Simulation summary

With hybrid DFT (HSE06), we obtain for CaGa2Te4 [I-4] a calculated smallest valence-to-conduction band separation at the same k-point of 2.49 eV, a calculated band gap in the presence of spin-orbit coupling of 2.02 eV and a calculated SOC-corrected minimum direct gap of 2.24 eV.

Calculations on Tl2InVCl6 [P-1] with hybrid DFT (HSE06) yield a calculated smallest valence-to-conduction band separation at the same k-point of 1.99 eV and a calculated band gap in the presence of spin-orbit coupling of 1.98 eV.

Calculations on BaNb2O6 [Pmma] with GW (G₀W₀@r2SCAN) yield a calculated smallest valence-to-conduction band separation at the same k-point of 4.04 eV, a quasi-particle pole strength at the valence band top of 0.73, a Z_CBM of 0.79, a calculated band gap in the presence of spin-orbit coupling of 3.42 eV and a calculated SOC-corrected minimum direct gap of 4.04 eV. When BaNb2O6 (C2221) is measured, the band gap is 3.77 eV (powder, diffuse reflectance) and the band gap is 3.84 eV (powder, diffuse reflectance).

With hybrid DFT (HSE06), we obtain for GeV4S8 [I-4m2] a calculated smallest valence-to-conduction band separation at the same k-point of 1.05 eV. As measured, GeV4S8 (F-43m) has a band gap of 0.3 eV (single crystal, dc resistivity).

With hybrid DFT (HSE06), we obtain for Sr5As4 [Cmce] a calculated smallest valence-to-conduction band separation at the same k-point of 1.43 eV and a calculated band gap in the presence of spin-orbit coupling of 1.04 eV.

With hybrid DFT (HSE06), we obtain for Pb2Bi2Se5 [P-3m1] a calculated smallest valence-to-conduction band separation at the same k-point of 0.92 eV, a calculated band gap in the presence of spin-orbit coupling of 0.28 eV and a calculated SOC-corrected minimum direct gap of 0.28 eV.

Calculations on C14H11N3S2 [P-1] with hybrid DFT (HSE06) yield a calculated smallest valence-to-conduction band separation at the same k-point of 1.79 eV and a calculated band gap in the presence of spin-orbit coupling of 1.72 eV.

With hybrid DFT (HSE06), we obtain for Rb2FeCl4 [I4/mmm] a calculated smallest valence-to-conduction band separation at the same k-point of 4.03 eV.

With hybrid DFT (HSE06), we obtain for RbK5I6 [C2/m] a calculated smallest valence-to-conduction band separation at the same k-point of 5.00 eV, a calculated band gap in the presence of spin-orbit coupling of 4.66 eV and a calculated SOC-corrected minimum direct gap of 4.66 eV.

With hybrid DFT (HSE06), we obtain for ZnCr2PaO8 [F222] a calculated smallest valence-to-conduction band separation at the same k-point of 2.20 eV and a calculated band gap in the presence of spin-orbit coupling of 2.13 eV.

Calculations on La3NiFeS7 [P63] with hybrid DFT (HSE06) yield a calculated smallest valence-to-conduction band separation at the same k-point of 2.48 eV.

With hybrid DFT (HSE06), we obtain for KMnTeO6 [P312] a calculated smallest valence-to-conduction band separation at the same k-point of 1.21 eV and a calculated band gap in the presence of spin-orbit coupling of 1.20 eV.

Calculations on C5H12N2S [C2/c] with hybrid DFT (HSE06) yield a calculated smallest valence-to-conduction band separation at the same k-point of 4.36 eV and a calculated band gap in the presence of spin-orbit coupling of 4.23 eV.

With hybrid DFT (HSE06), we obtain for Bi2ZnO5 [Pbca] a calculated smallest valence-to-conduction band separation at the same k-point of 1.40 eV, a calculated band gap in the presence of spin-orbit coupling of 1.40 eV and a calculated SOC-corrected minimum direct gap of 1.40 eV.

Calculations on Cs2Rb3H5 [C2/m] with hybrid DFT (HSE06) yield a calculated smallest valence-to-conduction band separation at the same k-point of 3.65 eV and a calculated band gap in the presence of spin-orbit coupling of 3.65 eV.

Calculations on ZrH2Po [R3m] with hybrid DFT (HSE06) yield a calculated smallest valence-to-conduction band separation at the same k-point of 1.03 eV, a calculated band gap in the presence of spin-orbit coupling of 0.18 eV and a calculated SOC-corrected minimum direct gap of 0.58 eV.

With hybrid DFT (HSE06), we obtain for C12H14N2O4S [Pc] a calculated smallest valence-to-conduction band separation at the same k-point of 3.95 eV and a calculated band gap in the presence of spin-orbit coupling of 3.78 eV.

With hybrid DFT (HSE06), we obtain for Ag2ZrF6 [C2/c] a calculated smallest valence-to-conduction band separation at the same k-point of 4.30 eV and a calculated band gap in the presence of spin-orbit coupling of 4.17 eV.

With hybrid DFT (HSE06), we obtain for BaTeO3 [P2_1] a calculated smallest valence-to-conduction band separation at the same k-point of 5.09 eV, a calculated band gap in the presence of spin-orbit coupling of 4.95 eV and a calculated SOC-corrected minimum direct gap of 5.06 eV. As measured, BaTeO3 (P21/m) has a smallest direct gap of 3.8 eV (powder, diffuse reflectance) and an optical gap of 3.8 eV (from a Tauc plot for direct transitions, at an unstated temperature, by diffuse reflectance, on a powder).

Calculations on Mg3HgSe4 [P-43m] with GW (G₀W₀@r2SCAN) yield a calculated smallest valence-to-conduction band separation at the same k-point of 2.94 eV, a quasi-particle pole strength at the valence band top of 0.77, a Z_CBM of 0.80, a calculated band gap in the presence of spin-orbit coupling of 2.83 eV and a calculated SOC-corrected minimum direct gap of 2.83 eV.

With hybrid DFT (HSE06), we obtain for RbAg2SbS4 [P3_221] a calculated smallest valence-to-conduction band separation at the same k-point of 1.85 eV, a calculated band gap in the presence of spin-orbit coupling of 1.72 eV and a calculated SOC-corrected minimum direct gap of 1.84 eV.

With hybrid DFT (HSE06), we obtain for V12O29 [P-1] a calculated smallest valence-to-conduction band separation at the same k-point of 1.46 eV.

With r2SCAN+U, we obtain for Cs2LiCr3F12 [R-3m] a calculated smallest valence-to-conduction band separation at the same k-point of 3.07 eV.

Calculations on hexagonal Dy2O3 with GW (G₀W₀@r2SCAN) (remark: 4f levels left out) yield a calculated smallest valence-to-conduction band separation at the same k-point of 6.47 eV, a quasi-particle pole strength at the valence band top of 0.78 and a Z_CBM of 0.84. Experimentally, Dy2O3 (Ia-3) has a band gap of 4.9 eV (optical edge).